Calculated properties

PBE+D3(BJ) gives NbMoS2Se2 in P3m1 (under -0.8% of biaxial strain in the (0001) plane) an a-axis length of 3.260 Å and a cell length c of 12.37 Å. PBE+D3(BJ) predicts that HfVS4 in P2/m has an a-axis length of 5.586 Å, a unit-cell edge length b of 3.406 Å, a cell length c of 5.918 Å, a volumetric mass density of 5.274 g cm⁻³, an average nearest-neighbour interatomic distance of 2.411 Å and a β angle of the conventional unit cell of 90.12 degrees. DFT-PBE gives P substituting for C in SiC in I-4m2 (under +1% of biaxial strain in the (001) plane, 1 in 16) an a-axis length of 3.133 Å, a cell length c of 4.429 Å, an average bond length at the dopant site (4 nearest neighbors) of 2.178 Å and a per-atom volume change ΔV/V0 of 1.924 %. rev-vdW-DF2 predicts that an Al_Fe center in CdI2-type ferrous iodide (1 in 8) has an a-axis length of 3.981 Å, a cell length c of 6.618 Å, an average bond length at the dopant site (6 nearest neighbors) of 2.783 Å and a per-atom volume change ΔV/V0 of 1.002 %. DFT-PBEsol gives an O_N center (next to 2 Hf and 4 Ti) in HfTi3N4 in C2/m (25% O) an a-axis length of 10.03 Å, a unit-cell edge length b of 3.035 Å, a cell length c of 5.307 Å, an average bond length at the dopant site (6 nearest neighbors) of 2.232 Å and a per-atom volume change ΔV/V0 of 0.693 %. DFT-PBEsol predicts that Sn substituting for Sc (next to 4 As and 2 Se) in Sc2ZrAs2Se2 in Pmmm (under +4.5% of biaxial strain in the (010) plane ({001} on the underlying tetragonal axes), 12.5% Sn) has an a-axis length of 5.329 Å, a unit-cell edge length b of 5.576 Å, a cell length c of 5.607 Å, an average bond length at the dopant site (6 nearest neighbors) of 2.827 Å and a per-atom volume change ΔV/V0 of 0.828 %. DFT-PBE gives a Hf_Zr center (next to 6 N) in Zr4CN3 in R-3m (6.25% Hf) an a-axis length of 3.269 Å, a cell length c of 32.03 Å, an average bond length at the dopant site (6 nearest neighbors) of 2.264 Å and a per-atom volume change ΔV/V0 of -0.264 %. DFT-r2SCAN predicts that a N_O center (next to 1 Hf and 1 Ti) in HfGeTi2O8 in P3 (4.17% N) has an a-axis length of 5.933 Å, a cell length c of 9.722 Å, an average bond length at the dopant site (2 nearest neighbors) of 1.960 Å and a per-atom volume change ΔV/V0 of 0.698 %. DFT-PBEsol predicts that LiCuBr2 in Pmn21 has an a-axis length of 4.024 Å, a unit-cell edge length b of 6.959 Å, a cell length c of 6.577 Å, a volumetric mass density of 4.152 g cm⁻³, an average nearest-neighbour interatomic distance of 2.441 Å and a shortest interatomic contact of 2.423 Å. DFT-PBE predicts that a Bi_Se center (site 2 of 2) in Cd5S3Se2 in Cm (16.7% Bi) has an a-axis length of 14.34 Å, a unit-cell edge length b of 4.211 Å, a cell length c of 10.59 Å, an average bond length at the dopant site (4 nearest neighbors) of 2.861 Å and a per-atom volume change ΔV/V0 of 1.799 %. DFT-PBEsol gives NaBiSe2 in R3m an a-axis length of 4.911 Å and a cell length c of 19.14 Å. DFT-r2SCAN gives a Ga_Si center (site 4 of 4) in SnSi4C5 in P3m1 (1 in 16) an a-axis length of 3.176 Å, a cell length c of 13.14 Å, an average bond length at the dopant site (4 nearest neighbors) of 2.017 Å and a per-atom volume change ΔV/V0 of 0.551 %. DFT-PBEsol predicts that TaNbO5 in P2/m has an a-axis length of 5.678 Å, a unit-cell edge length b of 3.557 Å, a cell length c of 12.02 Å, a volumetric mass density of 4.841 g cm⁻³, an average nearest-neighbour interatomic distance of 1.851 Å and a β angle of the conventional unit cell of 90.08 degrees. DFT-r2SCAN gives Sr substituting for Ca in 6R-CaSi2 in R-3m (1 in 8) an a-axis length of 3.881 Å, a cell length c of 30.54 Å, an average bond length at the dopant site (7 nearest neighbors) of 3.133 Å and a per-atom volume change ΔV/V0 of 1.405 %. DFT-PBEsol predicts that Si12CN15 in P3 has an a-axis length of 7.811 Å and a cell length c of 5.638 Å. PBE+D3(BJ) gives BiSbSTe2 in R3m an a-axis length of 4.194 Å, a cell length c of 58.19 Å, a volumetric mass density of 6.948 g cm⁻³, an average nearest-neighbour interatomic distance of 2.945 Å and an average interlayer spacing of 9.698 Å. DFT-PBE predicts that a W_Nb center in ferroelectric LN in R3c (1 in 8) has an a-axis length of 5.188 Å, a cell length c of 13.93 Å, an average bond length at the dopant site (3 nearest neighbors) of 1.920 Å and a per-atom volume change ΔV/V0 of -0.449 %. DFT (LDA) predicts that a Ge_Si center in α-quartz silicon dioxide (1 in 9) has an a-axis length of 4.880 Å, a cell length c of 5.395 Å, an average bond length at the dopant site (4 nearest neighbors) of 1.727 Å and a per-atom volume change ΔV/V0 of 0.496 %. DFT-PBEsol gives Bi3SbSe2Te4 in Cm an a-axis length of 20.09 Å, a unit-cell edge length b of 4.275 Å, a cell length c of 7.389 Å and a β angle of the conventional unit cell of 98.21 degrees. DFT-PBEsol gives Zr2N in P42/mnm an a-axis length of 5.371 Å, a cell length c of 3.276 Å, a volumetric mass density of 6.905 g cm⁻³, an average nearest-neighbour interatomic distance of 2.250 Å and a shortest interatomic contact of 2.250 Å. DFT-PBEsol gives a Si_Ga center in GaAs (gallium(III) arsenide) in Cmc21 (under +1% of biaxial strain in the (10-10) plane, 1 in 16) an a-axis length of 4.028 Å, a unit-cell edge length b of 6.864 Å, a cell length c of 6.640 Å, an average bond length at the dopant site (4 nearest neighbors) of 2.405 Å and a per-atom volume change ΔV/V0 of -0.076 %. DFT (LDA) predicts that Ga3PAs2 in P3m1 has an a-axis length of 3.917 Å and a cell length c of 19.18 Å. DFT-PBE predicts that Pt3Bi2S2 in I213 has an a-axis length of 8.564 Å. As measured, it has a = 8.411 Å (diffraction). DFT-PBEsol gives Pr2O3 (praseodymium sesquioxide) in P-3m1 an a-axis length of 3.780 Å, a cell length c of 5.858 Å, a volumetric mass density of 7.554 g cm⁻³, an average nearest-neighbour interatomic distance of 2.342 Å and a shortest interatomic contact of 2.277 Å. Measurements on Pr2O3 (P-3m1) find a = 3.85, c = 6 Å (powder X-ray diffraction) and a density of 6.88 g/cm³ (trigonal).